Computed values

Formula & Space group & System & Theory & B$_{0}$ [GPa] & measured \\
\hline
FeCo$_{3}$Ni & R3m & - & MEAM (force field) & 198 & - \\
FeMo & Pm-3m & - & vdW-DF-cx & 244 & - \\
Mg$_{2}$CuZnO$_{4}$ & P4mm & - & MACE-MPA-0 (machine-learned potential) & 160 & - \\
NbMo & Pm-3m & - & DFT (PBEsol) & 231 & - \\
Hf$_{2}$NbVN$_{4}$ & C2/m & - & SevenNet-l3i5 (machine-learned potential) & 246 & - \\
CdCuSb & F-43m & on the lattice of MgCuSb & PET-OMat-S (machine-learned potential) & 99 & - \\
scandium tantalate & P-1 & - & DFT (PBEsol) & 188 & - \\
rock salt hafnium carbide & Fm-3m & - & DFT (PBEsol) & 256 & bulk modulus = 242 GPa (B1 NaCl, 298 K) \\
Fe$_{2}$CoPd & Amm2 & - & MACE-MPA-0 (machine-learned potential) & 156 & - \\
La$_{2}$MnCoSi$_{2}$ & P-4m2 & - & MACE-MPA-0 (machine-learned potential) & 42 & - \\
AlIn2GaO6 & R3 & - & DFT (PBE) & 176 & - \\
SiAs2 & Pa-3 & on the lattice of SiP2 & PET-OMAD-S (machine-learned potential) & 195 & - \\
silver zinc tin sulfide & I-42m & - & DFT (PBEsol) & 66 & - \\
aluminum & - & - & PET-OMat-S (machine-learned potential) & 76 & bulk modulus = 75.2 GPa (isothermal) \\
Pd$_{3}$Fe & Pm-3m & at the lattice parameters of Ni$_{3}$Fe & DFT (PBEsol) & 682 & Pd3Fe (atomically ordered cubic (Cu3Au type), Pm-3m): bulk modulus = 188 GPa (single crystal, high-pressure single-crystal neutron diffraction) \\
Ru2GeSi & P21 & - & MACE-MPA-0 (machine-learned potential) & 166 & - \\
ordered InP$_{0.25}$As$_{0.25}$Sb$_{0.5}$ & R3m & - & DFT (PBEsol) & 49 & - \\
Au & Fm-3m & - & PBE+rVV10L & 152 & bulk modulus = 180 GPa (fcc) \\
BaSrAl8 & Cmmm & - & DFT (PBE) & 54 & - \\
In$_{3}$PAs$_{2}$ & P3m1 & - & GFN1-xTB (tight binding) & 58 & - \\
β-Si3N4 & P63/m & started as P63 & non-SCC DFTB (tight binding) & 315 & bulk modulus = 234 GPa (β, ceramic, hot-pressed, textured) \\
tungsten disulfide & Fd-3m & at the lattice parameters of SnS$_{2}$ & PET-MAD-S 1.6 (machine-learned potential) & 10 & unstrained WS2 (P63/mmc): bulk modulus = 61 GPa \\
InGaAlAs3 & P3m1 & - & GFN1-xTB (tight binding) & 60 & - \\
ordered Sn$_{0.5}$Ge$_{0.5}$ & C2/m & - & DFT (PBEsol) & 64 & - \\